DFT results

DFT (LDA) gives PbFCl-type gadolinium oxychloride a magnetic moment of 2.33 μB per atom.
DFT (r2SCAN) gives R-niobium pentoxide (biaxially strained by +2% in the (010) plane) a cell volume per atom of 14.4 A^3/atom. Experimentally, unstrained Nb2O5 (C2/m) has a volume of 14.64 Å³/atom (diffraction).
DFT (LDA) predicts that orthorhombic CoFeMn2 [#44] has a wavenumber of the lowest-lying optical phonon at the Brillouin zone centre (negative if imaginary) of 134.4 cm^-1.
MACE-MPA-0 (machine-learned potential) predicts that tetragonal CrCs2F4 [#139] (remark: not the ground state) has a Γ-point frequency of the computational cell's topmost phonon branch of 468.9 cm^-1.
DFT (PBEsol) gives MgZn4SeTe4 [R3m] a cell volume per atom of 27.8 A^3/atom.
DFT (PBEsol) gives orthorhombic GaInTe2 [#23] a cell volume per atom of 28.4 A^3/atom.
DFT (r2SCAN) predicts that NiAs-type AlAs [P63/mmc] (-1% biaxial strain in the (0001) plane) has a mean density of states in a window of roughly ±0.2 eV centred on E_F of 0.177 states/eV per atom, an average v_F of 6.559 10⁵ m/s, a ΔE vs. the undeformed cell of 1.862 meV per atom and a mean in-plane stress σ_∥ (positive = tensile) of -1.549 GPa.
DFT (PBEsol) predicts that tetragonal CNTa2 [#123] has a mean density of states in a window of roughly ±0.2 eV centred on E_F of 0.366 states/eV per atom, an average v_F of 9.652 10⁵ m/s and a total-energy difference E − E_P3m1 of -492.7 meV per atom.
rVV10 gives monoclinic MoSe2Te10Ti4W [#8] (under uniaxial strain of -3% in the [010] direction, other dimensions fixed) a mean density of states in a window of roughly ±0.4 eV centred on E_F of 0.801 states/eV per atom, a ΔE vs. the undeformed cell of 6.349 meV per atom and a stress along the uniaxial loading direction (positive for tension) of -2.681 GPa.
rMS-RPBEl predicts that triclinic C17H10N5O8Se4 [#2] (at the lattice parameters of C17H10N5O8S4) has an orientationally averaged effective hole mass (harmonic average) of 1.880 m₀.
DFT (r2SCAN) predicts that In2GaBNP3 [P1] (-1% biaxial strain in the (010) plane) has an orientationally averaged effective hole mass (harmonic average) of 0.185 m₀, a ΔE vs. the undeformed cell of 2.379 meV per atom and a mean in-plane stress σ_∥ (positive = tensile) of -2.101 GPa.
hybrid DFT (HSE06) predicts that rhombohedral CrN5Ti3V [#160] (biaxially strained by -1% in the (0001) plane) has a magnetic moment of 0.38 μB per atom.
DFT (PBEsol) predicts that trigonal Pt2Se6Te [#162] has a crystallographic density D_x of 8.556 g cm⁻³, an average nearest-neighbour interatomic distance of 2.574 angstrom, a unit-cell parameter a of 6.652 angstrom, a c-axis lattice parameter of 5.022 angstrom and a ⟨d⟩ from the Pt site to its 6 NNs of 2.549 angstrom.
DFT (r2SCAN) predicts that tetragonal BiScZr [#129] has a cell volume per atom of 24.4 A^3/atom.
DFT (r2SCAN) gives hexagonal N5Nb2Ta2V [#187] (+3% biaxial (0001) strain at constant perpendicular cell length) an average nearest-neighbour interatomic distance of 2.231 angstrom, a minimum first-shell coordination distance d_min of V of 2.184 angstrom and a maximum first-shell V–neighbour separation r_max of 2.184 angstrom.
DFT (LDA) gives monoclinic CGeSi2 [#12] (remark: doubtful: a label or description may not fit the structure that was computed) a mean density of states in a window of roughly ±0.2 eV centred on E_F of 0.269 states/eV per atom.